Relaxed structures from a DFT study of interstitial Cl in Al2O3 (R-3c)

They can include metastable forms and reference structures, such as a clean host or a free molecule. Learned potentials proposed many of the starting structures, and made any amorphous part.

A periodic cell (Al32ClO48, charge +2, atomic moments summing to 0.9 μB), relaxed in r2SCAN with forces of up to 0.11 eV/Å left:
81
Lattice="-4.7595 -8.2436 0 -9.5189 0 0 -4.7595 -2.7479 -8.6638" pbc="T T T"
Al -14.28 -8.218 -8.443
Al -9.506 -8.236 -8.434
Al -7.149 -4.089 -8.432
O -13.345 -9.593 -7.605
O -15.926 -8.342 -7.576
O -11.165 -8.347 -7.599
O -8.779 -6.751 -7.575
O -6.223 -5.482 -7.576
O -13.587 -4.236 -7.551
O -6.413 -2.606 -7.6
O -8.634 -9.578 -7.495
O -13.538 -6.775 -7.525
O -10.914 -5.532 -7.496
O -8.713 -4.205 -7.454
O -11.16 -2.578 -7.527
Al -11.891 -4.118 -7.07
Al -7.134 -6.864 -6.753
Al -9.485 -2.685 -6.758
Al -4.809 -2.737 -6.771
Al -11.868 -6.913 -6.74
Al -11.895 -9.604 -6.419
Al -16.65 -9.55 -6.256
Al -14.322 -5.511 -6.257
Al -9.463 -5.518 -6.229
O -12.581 -5.506 -5.506
O -10.354 -4.003 -5.498
O -12.771 -2.817 -5.497
O -15.002 -9.721 -5.417
O -7.858 -8.116 -5.409
O -15.208 -6.863 -5.427
O -10.44 -6.861 -5.401
O -7.846 -5.632 -5.418
O -5.482 -4 -5.437
O -10.347 -9.711 -5.327
O -12.578 -8.205 -5.338
O -8.005 -2.648 -5.342
Al -14.327 -8.207 -4.579
Al -9.471 -8.204 -4.579
Al -7.134 -4.174 -4.61
Al -11.898 -4.108 -4.416
Al -7.132 -6.862 -4.083
Al -11.871 -6.81 -4.066
Al -4.722 -2.788 -4.096
Al -9.576 -2.737 -4.077
Al -7.13 -1.366 -3.766
O -8.645 -4.165 -3.383
O -10.938 -8.2 -3.285
O -6.215 -8.231 -3.259
O -8.783 -6.958 -3.26
O -13.552 -6.918 -3.344
O -6.408 -5.38 -3.262
O -6.398 -2.922 -3.342
O -4.009 -1.272 -3.309
O -8.83 -1.233 -3.309
O -11.179 -5.357 -3.236
O -3.831 -4.113 -3.236
O -11.181 -2.847 -3.231
Al -9.528 -5.462 -2.403
Al -4.758 -5.494 -2.402
Al -2.388 -1.351 -2.393
Al -9.471 -8.151 -1.964
Al -7.15 -4.15 -1.988
Al -14.298 -8.239 -1.946
Al -11.915 -4.104 -1.838
O -8.231 -2.885 -1.274
O -7.818 -8.314 -1.123
O -12.79 -8.05 -1.09
O -10.248 -6.724 -1.095
O -5.498 -6.708 -1.115
O -12.845 -5.454 -1.056
O -8.074 -5.49 -1.12
O -5.512 -4.174 -1.086
O -3.093 -2.614 -1.053
Cl -6.956 -1.67 -1.085
O -10.456 -1.348 -1.077
O -10.294 -4.247 -1.048
O -5.271 -1.171 -0.895
Al -7.132 -6.837 -0.335
Al -11.878 -6.841 -0.225
Al -9.605 -2.734 -0.21
Al -4.714 -2.746 -0.185
